crystal  space group  system  method  remark  result  lab value
Li3MoO3F3  R3, #146  neutral Mo vacancy (V_Mo), supercell of 40 atoms  LDA  -  calculated largest eigenvalue gap in the neighborhood of the Fermi level 2.643 eV; calculated energy gap between occupied and unoccupied states 2.643 eV  -
wurtz-stannite Ag2CdSiS4  -  Cl-for-S substitution (Cl_S) (site 1 of 3), site fraction 1/16  HSE06  -  calculated largest eigenvalue gap in the neighborhood of the Fermi level 2.014 eV; calculated energy gap between occupied and unoccupied states 0.000 eV  undoped Ag2CdSiS4 (Pmn21): band gap 2.56 eV (powder, diffuse reflectance)
AcZn2PN4  I-42m, #121  -  HSE06  -  calculated largest eigenvalue gap in the neighborhood of the Fermi level 2.699 eV; calculated energy gap between occupied and unoccupied states 2.699 eV  -
chalcopyrite-type CuPN2  -  Pd-for-Cu substitution (Pd_Cu), site fraction 1/16  mBEEF  doubtful  calculated largest eigenvalue gap in the neighborhood of the Fermi level 1.389 eV  -
Cd5SSe4  Cm  Ga substituting for Cd (site 1 of 5), 1 in 15  HSE06  -  calculated largest eigenvalue gap in the neighborhood of the Fermi level 1.383 eV; calculated energy gap between occupied and unoccupied states 0.000 eV  -
delafossite YCuO2  R-3m, #166  S-for-O substitution (S_O), site fraction 1/26  DD-RSH-CAM  -  calculated largest eigenvalue gap in the neighborhood of the Fermi level 5.065 eV; calculated energy gap between occupied and unoccupied states 5.065 eV  undoped YCuO2 (phase not stated): optical gap 3.5 eV
gallium(II) sulfide  R-3m, #166  Hg-for-Ga substitution (Hg_Ga), site fraction 1/14  r2SCAN+rVV10  -  calculated largest eigenvalue gap in the neighborhood of the Fermi level 1.674 eV; calculated energy gap between occupied and unoccupied states 0.000 eV  GaS (3-layer polytype, R-3m): band gap 2.55 eV (film, room-temperature photoluminescence)
PbVAsO6  P312, #149  neutral vanadium interstitial, supercell of 27 atoms  r²SCAN  doubtful: the run may have ended in a false, metastable or unconverged electronic or spin state  calculated largest eigenvalue gap in the neighborhood of the Fermi level 0.456 eV; calculated energy gap between occupied and unoccupied states 0.000 eV  -
HgZn3SeTe3  P3m1, #156  Bi-for-Te substitution (Bi_Te) (next to 1 Hg and 3 Zn), site fraction 1/12  HSE06  -  calculated largest eigenvalue gap in the neighborhood of the Fermi level 0.474 eV; calculated energy gap between occupied and unoccupied states 0.000 eV  -
LiLa2FeO6  R-3, #148  Bi-for-Fe substitution (Bi_Fe), site fraction 1/4  HSE06  not the ground state  calculated largest eigenvalue gap in the neighborhood of the Fermi level 2.521 eV; calculated energy gap between occupied and unoccupied states 2.521 eV; net μ_spin per cell 9 μB; maximum site-projected spin moment 2.735 μB  -
AcScO3  R-3c, #167  neutral Ac vacancy (V_Ac), supercell of 40 atoms  HSE06  -  calculated largest eigenvalue gap in the neighborhood of the Fermi level 5.126 eV; calculated energy gap between occupied and unoccupied states 0.043 eV; net μ_spin per cell 3 μB; maximum site-projected spin moment 0.536 μB  -
AlSeI  C2/m  S substituting for I, 1 in 12  rVV10  -  calculated largest eigenvalue gap in the neighborhood of the Fermi level 1.857 eV; calculated energy gap between occupied and unoccupied states 0.000 eV  -
CsAgPSe3  P2_1/c, #14  Ge-for-P substitution (Ge_P), site fraction 1/4  GGA-PBEsol  -  calculated largest eigenvalue gap in the neighborhood of the Fermi level 1.393 eV; calculated energy gap between occupied and unoccupied states 0.000 eV  undoped CsAgPSe3 (P21/c): band gap 2.55 eV (powder, 295 K, diffuse reflectance)
CaInVF6  P312  neutral Ca interstitial, 27-atom cell  r2SCANh  doubtful  calculated largest eigenvalue gap in the neighborhood of the Fermi level 1.913 eV  -
Sc6ReO12  R-3  neutral O vacancy (4-fold site), 38-atom cell  r2SCAN50  -  calculated largest eigenvalue gap in the neighborhood of the Fermi level 5.284 eV; calculated energy gap between occupied and unoccupied states 5.284 eV; net μ_spin per cell 4 μB; maximum site-projected spin moment 1.171 μB  -
CdZn5S3Se3  R3  neutral S vacancy (site 2 of 3), 24-atom cell  HSE06  -  calculated largest eigenvalue gap in the neighborhood of the Fermi level 2.332 eV; calculated energy gap between occupied and unoccupied states 2.332 eV  -
W3MoS3Se5  Pm  Sb substituting for Se (site 5 of 5), 1 in 20  GFN1-xTB (tight binding)  -  calculated largest eigenvalue gap in the neighborhood of the Fermi level 1.062 eV; calculated energy gap between occupied and unoccupied states 0.000 eV  -
barium aluminum tantalate  Fm-3m, #225  -  HLE17  -  calculated largest eigenvalue gap in the neighborhood of the Fermi level 3.776 eV; calculated energy gap between occupied and unoccupied states 3.776 eV  -
Mg7NiO8  P4/mmm, #123  -  HSE06  -  calculated largest eigenvalue gap in the neighborhood of the Fermi level 3.589 eV; calculated energy gap between occupied and unoccupied states 3.589 eV; maximum site-projected spin moment 1.749 μB  -
Cs2LiMnO4  Cmc2_1, #36  Fe-for-Mn substitution (Fe_Mn), site fraction 1/4  GW (G₀W₀@r2SCAN)  -  calculated largest eigenvalue gap in the neighborhood of the Fermi level 3.215 eV; calculated energy gap between occupied and unoccupied states 3.215 eV  -
calcium tungstate  P2/c, #13  -  HSE06  -  calculated largest eigenvalue gap in the neighborhood of the Fermi level 4.977 eV; calculated energy gap between occupied and unoccupied states 4.977 eV  -
Rb2AgCoCl6  Fm-3m, #225  neutral Ag on the Rb site (Ag_Rb), supercell of 40 atoms  DD-r2SCANH  doubtful: the k-points may have missed a band edge, or a crossing of bands  calculated largest eigenvalue gap in the neighborhood of the Fermi level 3.044 eV; calculated energy gap between occupied and unoccupied states 3.044 eV  -
CsC  Pnma, #62  B-for-C substitution (B_C) (6-fold site), site fraction 1/16  r2SCANh  doubtful: the cell isn't fully relaxed  calculated largest eigenvalue gap in the neighborhood of the Fermi level 2.055 eV; calculated energy gap between occupied and unoccupied states 2.055 eV; net μ_spin per cell 1 μB; maximum site-projected spin moment 0.171 μB  -
HfSn3O8  Cm, #8  neutral O vacancy (V_O) (site 8 of 8), supercell of 36 atoms  HSE06  -  calculated largest eigenvalue gap in the neighborhood of the Fermi level 2.051 eV; calculated energy gap between occupied and unoccupied states 2.051 eV  -